At the DFT-r2SCAN level, hcp hafnium metal (P6₃/mmc, No. 194) shows a DOS near EF (about ±0.2 eV) of 0.670 states/eV per atom, a Drude plasma energy ħω_p averaged over directions of 4.288 eV, a ħω_p,ab of 4.218 eV, a c-axis unscreened plasma energy of 4.423 eV, a ρ × λ (directional average) of 14.03 10⁻¹⁶ Ω m² and a ρλ perpendicular to the c-axis of 15.13 10⁻¹⁶ Ω m². According to DFT-PBEsol, antifluorite dimagnesium stannide has a DOS near EF (about ±0.2 eV) of 0.080 states/eV per atom, a GH of 28.85 GPa, a Hill Young's modulus EH of 71.03 GPa, a second-order elastic constant C11 of 76.80 GPa, a second-order elastic constant C12 of 27.62 GPa and a second-order elastic constant C44 of 32.10 GPa. Experimentally, it has a shear modulus of 34.2 GPa (single crystal, isotropic average of measured single-crystal elastic constants), a C11 of 82.4 GPa (sound velocities), a C12 of 20.8 GPa (300 K) and a C44 of 36.6 GPa.